| Compound | Symmetry | Case | Functional | Valence band maximum below the vacuum level [eV] | expt. |
|---|---|---|---|---|---|
| 1T-ZrS2 | P-3m1 | (0001) surface | DFT-r2SCAN | 6.79 | ZrS2 (P-3m1): ionisation energy = 6.9 eV (single crystal, (001) face, photoemission threshold) |
| calcium peroxide (CaO2) | C2/c, monoclinic | (10-1) surface | r²SCAN+rVV10 | 5.09 | - |